Simulation summary

formula; space group; theory; Debye temperature (elastic) [K]; observed
PdAu2In; P4/mmm, no. 123; r2SCAN; 177.2; -
Ba2SrS3; P-3m1, no. 164; LDA; 281.4; -
NiGe2; Pnnm; PBEsol; 379.1; -
ordered MgS0.25Se0.25Te0.5; P3m1, no. 156; PBEsol; 214.9; -
Mg4GeS5; I4, no. 79; PBEsol; 511.2; -
HgMg2S2Se; R3m, no. 160; HISS+SOC; 240.9; -
Ba4Hg2BiAsSb2; Pm; PET-OMAD-S (machine-learned potential); 131.2; -
Li2CdI4; Cmmm, no. 65; MACE-MPA-0 (machine-learned potential); 135.9; -
ordered LiBaP0.5As0.5; P-6m2, no. 187; PBEsol; 295.6; -
TaNiGa; I4mm, no. 107; PBEsol; 349.9; -
MgTiZn2; Fm-3m, no. 225; PBEsol; 414.6; -
CdZn5S5Se; P3m1, no. 156; PBEsol; 308.4; -
AuPd2In; P4/mmm, no. 123; PBEsol; 286.3; -
RuGa2; Fddd; r2SCAN; 447.1; Debye temperature 450 K (orthorhombic TiSi2 type, ceramic, from elastic constants, ultrasonic pulse echo)
LuRhH6; R-3m, no. 166; LDA; 441.5; -
Ti2PtAl5; Cmmm, no. 65; PBEsol; 516.4; -